double perovskite LiLa2MoO6: calculated and measured properties

### Curie-Weiss temperature
| source | value | notes |
|---|---|---|
| r²SCAN+U | 12 K | calculated |
| experiment | -45 K | from the Curie regime above about 150 K, from the magnetic susceptibility |

### Volume
| source | value | notes |
|---|---|---|
| r²SCANh | 12.46 Å³/atom | calculated |
| r2SCAN meta-GGA | 12.53 Å³/atom | calculated |
| HSE06 hybrid DFT | 12.59 Å³/atom | calculated |
| r²SCAN+U | 12.62 Å³/atom | calculated |
| experiment | 12.54 Å³/atom | 295 K, diffraction |